Relaxed structures from a DFT study of interstitial Fe in InP (F-43m)

They can include metastable forms and reference structures, such as a clean host or a free molecule. Learned potentials proposed many of the starting structures, and made any amorphous part.

A periodic cell (FeIn27P27, charge +3, net moment 5 μB), relaxed in DD-RSH-CAM:
55
Lattice="-8.8286 0 8.8286 0 8.8286 8.8286 -8.8286 8.8286 0" pbc="T T T"
In -2.937 2.956 0.05
In -5.868 5.889 0.05
In -2.931 0.04 2.967
In -5.859 2.96 2.972
In -0.152 2.977 2.97
In -8.78 5.889 2.965
In -2.937 5.889 2.981
In -5.86 8.675 2.971
P -4.392 4.421 4.436
P -7.353 7.35 4.472
P -10.296 10.296 4.467
In -5.866 0.04 5.899
In -8.782 2.957 5.894
In -2.932 2.972 5.899
In -11.731 5.926 5.929
In -5.847 5.887 5.893
In -8.804 8.852 5.917
In -0.032 5.978 5.97
In -2.871 8.815 5.96
In -5.861 11.808 6.092
P -7.364 4.468 7.358
P -10.273 7.397 7.386
P -4.424 7.382 7.38
P -13.194 10.296 7.363
P -7.352 10.296 7.41
P -10.271 13.231 7.388
In -5.86 2.978 8.679
In -8.817 5.928 8.842
In -2.861 5.978 8.799
In -0.024 8.812 8.808
In -11.743 8.852 8.854
In -5.851 8.873 8.876
In -8.783 11.802 8.876
P -10.3 4.467 10.294
P -13.189 7.35 10.304
P -7.363 7.405 10.296
P -10.25 10.296 10.306
P -4.39 10.322 10.338
P -7.322 13.253 10.338
P -16.098 10.372 10.39
P -13.269 13.207 10.384
P -10.266 16.205 10.365
In -5.861 6.093 11.799
In -8.785 8.873 11.806
Fe -14.688 11.797 11.8
In -11.568 11.807 11.798
P -10.28 7.382 13.236
P -13.276 10.375 13.211
P -16.105 13.206 13.219
P -7.323 10.322 13.269
P -10.246 13.295 13.307
P -13.185 16.23 13.303
P -10.273 10.358 16.214
P -13.181 13.295 16.243
P -16.125 16.206 16.223

A periodic cell (FeIn27P27, charge +2, net moment 4 μB), relaxed in DD-RSH-CAM with forces of up to 0.17 eV/Å left:
55
Lattice="-8.8286 0 8.8286 0 8.8286 8.8286 -8.8286 8.8286 0" pbc="T T T"
In -2.929 2.959 0.046
In -5.87 5.897 0.042
In -5.859 2.966 2.972
In -0.113 2.974 2.98
In -8.791 5.897 2.96
In -2.926 5.896 2.984
In -5.862 8.711 2.97
In -11.756 8.858 2.966
P -4.389 4.425 4.442
P -7.349 7.351 4.465
P -10.295 10.296 4.464
In -8.787 2.959 5.9
In -11.737 5.918 5.923
In -5.848 5.895 5.904
In -8.803 8.85 5.917
In -14.693 8.859 5.902
In -11.753 11.799 5.906
In -0.024 5.97 5.96
In -5.867 11.807 6.057
P -7.354 4.456 7.367
P -10.273 7.385 7.386
P -4.411 7.387 7.377
P -13.197 10.296 7.365
P -7.347 10.296 7.41
P -10.272 13.245 7.387
In -5.851 2.975 8.717
In -8.835 0.012 8.823
In -8.81 5.921 8.849
In -2.873 5.969 8.805
In -11.743 8.849 8.856
In -5.85 8.863 8.873
In -8.792 11.8 8.867
P -10.291 4.457 10.307
P -13.194 7.352 10.312
P -7.35 7.394 10.309
P -10.249 10.295 10.31
P -4.389 10.321 10.338
P -13.22 13.238 10.343
P -7.327 13.254 10.333
P -10.266 16.21 10.348
P -16.125 10.341 10.364
In -5.859 6.037 11.8
In -8.787 8.862 11.809
Fe -14.701 11.832 11.789
In -11.602 11.804 11.792
P -13.254 10.354 13.233
P -10.282 7.388 13.25
P -7.322 10.322 13.27
P -16.146 13.239 13.267
P -10.25 13.286 13.297
P -13.194 16.22 13.294
In -11.724 8.849 14.766
P -10.275 10.352 16.214
P -13.191 13.286 16.24
P -16.137 16.211 16.223

A periodic cell (FeIn27P27, charge +1, net moment 3 μB), relaxed in DD-RSH-CAM with forces of up to 0.10 eV/Å left:
55
Lattice="-8.8286 0 8.8286 0 8.8286 8.8286 -8.8286 8.8286 0" pbc="T T T"
In -2.926 2.958 0.04
In -5.87 5.897 0.028
In -5.86 2.964 2.971
In -0.065 2.979 3.007
In -8.803 5.897 2.96
In -2.916 5.895 2.983
In -5.862 8.71 2.97
In -11.754 8.851 2.971
P -4.387 4.424 4.445
P -7.351 7.342 4.467
P -10.294 10.299 4.466
In -8.791 2.959 5.905
In -11.744 5.902 5.914
In -5.849 5.894 5.916
In -8.807 8.843 5.92
In -14.686 8.852 5.904
In -11.739 11.809 5.923
In -5.894 11.813 6.007
P -7.34 4.436 7.378
P -10.273 7.363 7.387
P -4.404 7.405 7.364
P -13.197 10.3 7.37
P -7.349 10.3 7.405
P -10.271 13.287 7.386
In -5.822 2.984 8.772
In -2.89 5.989 8.827
In -8.808 11.809 8.85
In -8.798 0.064 8.856
In -8.802 5.903 8.858
In -11.74 8.843 8.853
In -5.861 8.852 8.869
P -10.283 4.437 10.321
P -13.194 7.343 10.309
P -7.337 7.371 10.324
P -10.253 10.3 10.309
P -4.391 10.316 10.335
P -13.185 13.27 10.306
P -7.331 13.255 10.328
P -10.249 16.233 10.341
P -16.1 10.35 10.391
In -5.857 5.954 11.8
In -8.791 8.852 11.8
Fe -14.686 11.794 11.803
In -11.651 11.81 11.767
P -13.28 10.357 13.207
P -10.298 7.407 13.257
P -7.324 10.316 13.268
P -16.184 13.266 13.297
P -10.26 13.268 13.282
P -13.207 16.2 13.28
In -11.754 8.893 14.737
In -8.83 5.988 14.766
P -10.275 10.343 16.213
P -13.205 13.267 16.228
P -16.145 16.231 16.236

A periodic cell (FeIn27P27, net moment 2 μB), relaxed in DD-RSH-CAM with forces of up to 0.15 eV/Å left:
55
Lattice="-8.8286 0 8.8286 0 8.8286 8.8286 -8.8286 8.8286 0" pbc="T T T"
In -5.911 5.888 0.047
In -2.895 0.026 2.894
In -8.791 5.879 2.912
P -4.395 4.396 4.397
P -7.338 7.34 4.398
P -10.271 10.295 4.399
In -11.643 5.846 5.803
In -5.862 0.06 5.867
In -5.867 5.871 5.869
In -0.05 5.877 5.907
In -8.835 8.787 5.86
In -5.903 11.561 5.893
In -11.755 11.76 5.87
P -7.341 4.398 7.341
P -10.288 7.319 7.348
P -4.395 7.342 7.339
P -7.388 10.204 7.397
P -13.214 10.293 7.352
P -10.293 13.214 7.359
In -8.806 0.01 8.804
In -8.803 5.871 8.817
In -2.909 5.879 8.789
In -11.757 8.813 8.811
In -5.859 8.78 8.841
In -14.693 11.755 8.796
In -8.829 11.75 8.83
P -13.178 13.2 10.208
P -10.281 4.398 10.282
P -13.221 7.342 10.287
P -7.33 7.311 10.31
P -16.156 10.292 10.288
P -10.296 10.273 10.304
P -4.397 10.297 10.269
P -7.356 13.217 10.294
P -10.267 16.177 10.268
In -14.697 8.798 11.748
In -14.614 14.653 11.66
In -11.756 5.874 11.756
In -8.807 8.809 11.759
In -17.634 11.762 11.75
In -11.78 11.783 11.777
In -5.869 11.762 11.754
P -10.286 7.342 13.223
P -13.216 10.242 13.214
P -7.348 10.293 13.216
P -10.218 13.204 13.185
P -13.208 16.27 13.231
P -16.224 13.214 13.322
Fe -14.243 14.208 14.256
In -11.75 8.801 14.695
In -8.798 11.756 14.692
P -10.289 10.294 16.157
P -13.32 13.229 16.214
P -16.158 16.177 16.154
In -11.751 11.765 17.632

A periodic cell (FeIn27P27, charge +4), relaxed in DD-RSH-CAM with forces of up to 0.15 eV/Å left:
55
Lattice="-8.8286 0 8.8286 0 8.8286 8.8286 -8.8286 8.8286 0" pbc="T T T"
In -0.013 0.022 0.018
In -2.911 2.917 0.019
In -5.876 5.885 0.128
In -2.905 0.022 2.902
In -5.873 2.949 2.946
In -8.807 5.891 2.939
In -2.94 5.875 2.948
In -5.88 8.819 2.94
P -4.405 4.389 4.41
P -7.339 7.326 4.407
P -10.287 10.279 4.417
In -5.875 0.122 5.876
In -8.805 2.945 5.883
In -2.94 2.943 5.871
In -11.626 5.879 5.866
In -5.873 5.884 5.877
In -0.121 5.878 5.888
In -8.808 8.819 5.861
In -2.937 8.818 5.892
In -5.872 11.639 5.875
P -7.338 4.389 7.344
P -4.404 7.326 7.347
P -10.266 7.349 7.362
P -13.207 10.29 7.371
P -7.362 10.251 7.363
P -10.312 13.194 7.372
In -5.872 2.948 8.807
In -8.806 5.875 8.805
In -2.937 5.89 8.814
In -11.748 8.829 8.822
In -5.865 8.819 8.812
In -8.82 11.763 8.822
P -10.288 4.411 10.289
P -13.206 7.351 10.313
P -7.368 7.354 10.268
P -16.151 10.278 10.289
P -10.287 10.275 10.29
P -4.423 10.279 10.293
P -13.206 13.196 10.272
P -7.367 13.197 10.31
P -10.285 16.151 10.29
In -5.872 5.883 11.621
In -8.839 2.917 11.73
In -8.828 8.831 11.757
In -11.753 11.763 11.759
P -10.307 7.349 13.219
P -13.209 10.25 13.218
P -7.368 10.291 13.209
P -10.261 13.195 13.211
P -16.145 13.244 13.271
P -13.257 16.125 13.257
Fe -14.707 14.729 14.697
P -13.257 13.246 16.139
P -10.286 10.28 16.164
P -16.145 16.124 16.156

A periodic cell (FeIn27P27, charge -2, net moment 2 μB), relaxed in DD-RSH-CAM with forces of up to 0.15 eV/Å left:
55
Lattice="-8.8286 0 8.8286 0 8.8286 8.8286 -8.8286 8.8286 0" pbc="T T T"
P -4.389 4.397 4.399
P -7.341 7.332 4.39
P -10.276 10.279 4.369
In -11.53 5.871 5.803
In -5.865 5.872 5.87
In -8.84 8.795 5.853
In -5.94 11.486 5.92
In -11.75 11.734 5.865
In -8.822 14.691 5.872
P -7.336 4.393 7.34
P -4.388 7.34 7.345
P -13.213 10.239 7.32
P -10.25 13.189 7.313
P -10.281 7.372 7.394
P -7.444 10.203 7.448
In -11.685 14.697 8.734
In -8.798 5.869 8.81
In -5.853 8.795 8.843
In -14.67 11.727 8.759
In -11.694 8.909 8.9
In -8.919 11.697 8.921
P -13.141 13.192 10.102
P -10.242 16.158 10.242
P -10.27 4.393 10.278
P -13.206 7.326 10.258
P -7.376 7.366 10.298
P -16.146 10.288 10.267
P -4.367 10.281 10.278
P -7.307 13.187 10.252
P -10.466 10.454 10.471
In -5.781 5.854 11.533
In -14.703 8.764 11.715
In -8.894 8.908 11.696
In -8.734 14.696 11.686
In -11.715 17.596 11.722
In -11.746 5.873 11.754
In -5.856 11.739 11.759
In -17.603 11.758 11.757
In -12.457 12.436 12.452
P -10.261 7.338 13.213
P -13.262 10.133 13.244
P -7.32 10.248 13.218
P -10.116 13.21 13.152
P -13.215 16.207 13.232
P -16.181 13.22 13.292
Fe -14.074 14.03 14.073
In -11.727 8.781 14.698
In -8.768 11.738 14.673
In -14.684 17.607 14.685
P -10.271 10.292 16.152
P -13.284 13.214 16.171
P -16.156 16.149 16.152
In -11.751 11.766 17.615
In -14.7 14.69 17.644
In -17.617 17.636 17.622

A periodic cell (FeIn27P27, charge -1, net moment 1 μB), relaxed in DD-RSH-CAM with forces of up to 0.15 eV/Å left:
55
Lattice="-8.8286 0 8.8286 0 8.8286 8.8286 -8.8286 8.8286 0" pbc="T T T"
In -5.903 5.846 0.065
In -2.847 0.026 2.854
In -8.796 5.895 2.906
P -4.4 4.4 4.401
P -7.347 7.36 4.4
P -10.258 10.312 4.379
In -8.783 2.923 5.861
In -0.075 5.836 5.888
In -5.869 5.891 5.863
In -8.859 8.802 5.867
In -5.936 11.611 5.918
In -11.761 11.738 5.857
P -7.337 4.415 7.337
P -10.306 7.312 7.347
P -4.405 7.363 7.343
P -13.23 10.272 7.334
P -7.409 10.211 7.414
P -10.322 13.195 7.364
In -5.86 2.926 8.782
In -8.801 5.885 8.824
In -2.914 5.894 8.788
In -11.771 8.812 8.815
In -5.866 8.799 8.862
In -8.862 11.744 8.855
P -16.161 10.28 10.241
P -13.187 13.213 10.203
P -10.255 16.176 10.247
P -10.27 4.4 10.284
P -13.234 7.34 10.296
P -7.321 7.308 10.332
P -10.328 10.271 10.329
P -4.376 10.311 10.261
P -7.368 13.196 10.316
In -14.71 8.827 11.741
In -17.591 11.755 11.736
In -14.578 14.67 11.709
In -11.755 5.868 11.753
In -8.814 8.811 11.768
In -5.857 11.743 11.757
In -11.809 11.81 11.8
P -10.301 7.346 13.232
P -13.245 10.266 13.234
P -7.332 10.273 13.227
P -10.206 13.207 13.185
P -13.152 16.309 13.193
P -16.225 13.213 13.321
Fe -14.306 14.345 14.35
In -11.671 14.668 14.611
In -11.752 8.833 14.702
In -14.67 17.639 14.67
P -16.109 16.088 16.092
P -10.245 10.275 16.16
P -13.323 13.202 16.231
In -11.718 11.758 17.608
In -17.582 17.574 17.588

A periodic cell (FeIn27P27, charge -1, net moment 3 μB), relaxed in DD-RSH-CAM with forces of up to 0.14 eV/Å left:
55
Lattice="-8.8286 0 8.8286 0 8.8286 8.8286 -8.8286 8.8286 0" pbc="T T T"
In -5.909 5.851 0.062
In -2.845 0.057 2.865
P -4.401 4.396 4.399
P -7.345 7.354 4.397
P -10.255 10.328 4.39
In -0.058 5.838 5.895
In -5.869 5.885 5.864
In -8.856 8.801 5.858
In -5.926 11.598 5.911
In -11.761 11.745 5.865
P -7.334 4.404 7.335
P -10.304 7.303 7.329
P -4.402 7.355 7.342
P -13.226 10.268 7.336
P -7.396 10.2 7.406
P -10.316 13.202 7.37
In -8.8 5.881 8.816
In -2.912 5.895 8.802
In -11.765 8.795 8.802
In -8.845 11.739 8.838
In -14.685 11.751 8.791
In -5.857 8.793 8.864
P -13.185 13.21 10.221
P -10.275 4.408 10.279
P -13.233 7.339 10.294
P -7.311 7.293 10.329
P -16.161 10.289 10.255
P -10.307 10.251 10.31
P -4.385 10.322 10.258
P -7.375 13.201 10.315
P -10.261 16.194 10.253
In -14.709 8.825 11.741
In -17.599 11.765 11.743
In -14.584 14.659 11.732
In -8.811 14.727 11.736
In -11.754 5.869 11.755
In -8.8 8.792 11.764
In -5.866 11.744 11.758
In -11.78 11.778 11.772
P -10.293 7.34 13.232
P -13.231 10.263 13.227
P -7.335 10.268 13.227
P -10.223 13.205 13.184
P -13.147 16.291 13.167
P -16.218 13.199 13.319
Fe -14.366 14.39 14.411
In -11.695 14.674 14.6
In -11.747 8.824 14.703
In -8.79 11.749 14.688
In -14.659 17.637 14.663
P -16.119 16.111 16.108
P -10.258 10.285 16.158
P -13.326 13.21 16.218
In -11.734 11.769 17.603
In -17.595 17.605 17.599

A periodic cell (FeIn27P27, charge +4, net moment 4 μB), relaxed in DD-RSH-CAM:
55
Lattice="-8.8286 0 8.8286 0 8.8286 8.8286 -8.8286 8.8286 0" pbc="T T T"
In -2.898 2.906 0.044
In -0.06 0.069 0.061
In -5.891 5.894 0.175
In -2.881 0.068 2.882
In -0.048 2.903 2.895
In -5.881 2.962 2.96
In -8.812 5.89 2.96
In -2.963 5.879 2.965
In -5.893 8.81 2.964
P -4.416 4.399 4.425
P -7.348 7.332 4.425
P -10.292 10.291 4.455
In -5.886 0.178 5.885
In -8.811 2.962 5.887
In -2.953 2.959 5.889
In -11.596 5.895 5.88
In -5.881 5.883 5.89
In -0.175 5.893 5.889
In -8.808 8.812 5.882
In -2.959 8.81 5.895
In -5.885 11.595 5.884
P -7.346 4.399 7.354
P -4.413 7.33 7.357
P -10.275 7.373 7.39
P -13.211 10.311 7.389
P -7.378 10.262 7.385
P -10.316 13.207 7.386
In -5.883 2.958 8.817
In -8.806 5.879 8.806
In -2.951 5.886 8.82
In -11.759 8.844 8.842
In -5.874 8.81 8.81
In -8.828 11.771 8.835
P -10.299 4.445 10.299
P -13.211 7.373 10.327
P -7.386 7.374 10.275
P -16.145 10.291 10.309
P -10.301 10.302 10.3
P -4.451 10.293 10.295
P -13.216 13.206 10.281
P -7.378 13.208 10.325
P -10.296 16.142 10.303
In -5.88 5.893 11.596
In -8.841 8.847 11.755
In -11.767 11.771 11.771
P -10.322 7.375 13.21
P -13.215 10.261 13.22
P -7.387 10.312 13.211
P -10.276 13.207 13.22
P -16.124 13.284 13.304
P -13.293 16.121 13.297
Fe -14.715 14.717 14.714
P -10.304 10.293 16.147
P -13.303 13.287 16.125
P -16.132 16.121 16.134
